First-principles data

In₂AuCl₃ [P3̄m1, trigonal] was studied in HSEsol, where its calculated minimum direct band gap equals 1.866 eV.

Within PBE+D3(BJ), chalcopyrite MgSiN₂ (uniaxial [110] strain of -0.75%) is found to have a calculated minimum direct band gap of 3.769 eV. Measurements on MgSiN2 (Pna21) find a smallest direct gap of 6.35 eV (film, optical transmittance).

Within HSE06@PBE, cotunnite-type BaH₂ (uniaxial [100] strain of +1.2%) is found to have a calculated minimum direct band gap of 4.402 eV.

Sr₂Ca₂Sb₂O [Imm2, orthorhombic] was studied in HSE06@PBE, where its calculated minimum direct band gap equals 1.762 eV.

Within GGA-PBEsol, Sr₂ZnN₂ [I4/mmm, tetragonal] (+2% biaxial strain in (100), no Poisson relaxation) is found to have a calculated minimum direct band gap of 0.633 eV.

Within HSE, Ge2HfTiO6 [P4/mmm] is found to have a calculated minimum direct band gap of 2.767 eV.

SnSi3O8 [Immm] (+3% biaxial strain in the (010) plane) was studied in HSE, where its calculated minimum direct band gap equals 4.774 eV.

Within GGA-PBEsol, ordered AlP₀.₅As₀.₂₅Sb₀.₂₅ [Pmm2, orthorhombic] (uniaxial [001] strain of +1.5%) is found to have a calculated minimum direct band gap of 0.601 eV.

GaAs was studied in HSE06@PBE, where its calculated minimum direct band gap equals 0.832 eV. Measurements on it find a band gap of 1.42 eV (300 K, bulk).

Within HSE06@PBE, an ultrathin sheet of ordered MoSe₀.₅S₁.₅ (strained +1.6% along both in-plane axes) is found to have a calculated minimum direct band gap of 1.902 eV.

An ultrathin sheet of ordered InSe₀.₅S₀.₅ (strained +1.5% along both in-plane axes) was studied in r²SCAN, where its calculated minimum direct band gap equals 1.794 eV.

PbTiO2S [Amm2] was studied in LDA, where its calculated minimum direct band gap equals 1.366 eV.